Calculated properties

DFT-PBE predicts that trigonal NbVC [P3m1, no. 156] has a volume of 13 Å³ per atom.
PET-OMat-S (machine-learned potential) gives rhombohedral Hf₃Si₃N₈ [R3̄m, no. 166] a volume of 11 Å³ per atom.
DFT-PBE predicts that trigonal ordered Sn₀.₂₅Si₀.₂₅Ge₀.₅ [P3m1, no. 156] (P3m1 order with 17% unlike pairs) has a volume of 26 Å³ per atom.
GFN1-xTB (tight binding) gives zinc-blende SiGe [F-43m] a volume of 23 Å³ per atom.
MACE-MPA-0+D3(BJ) (machine-learned potential) predicts that monoclinic ordered Sc₀.₅Al₀.₅N [C2/m, no. 12] (-1.6% biaxial strain in the (010) plane) has a volume of 10 Å³ per atom.
DFT-PBEsol gives anti-Ruddlesden-Popper Ca4Sb2O [I4/mmm] a volume of 25 Å³ per atom. In the lab, Ca4Sb2O (I4/mmm) shows a volume of 25.53 Å³/atom (diffraction).
SevenNet-l3i5 (machine-learned potential) predicts that orthorhombic GeIn₂S₂Te₂ [Imm2, no. 44] has a volume of 30 Å³ per atom.
PET-OMat-S (machine-learned potential) gives orthorhombic Co₂PtNi [Cmmm, no. 65] (-0.75% uniaxial strain along [001]) a volume of 12 Å³ per atom.
MACE-MPA-0 (machine-learned potential) gives monoclinic NaAgH₂O₂ [Pm, no. 6] a volume of 12 Å³ per atom.
SCAN gives tetragonal ordered SnTe₀.₅S₀.₅ [P4/mmm, no. 123] a volume of 28 Å³ per atom.
revPBE gives ZrSiO4 [Cmmm] a volume of 11 Å³ per atom. When ZrSiO4 (I41/amd) is measured, the volume is 10.88 Å³/atom (diffraction).
rVV10 predicts that trigonal HfSi₃C₂Ge₂ [P3m1, no. 156] has a volume of 16 Å³ per atom.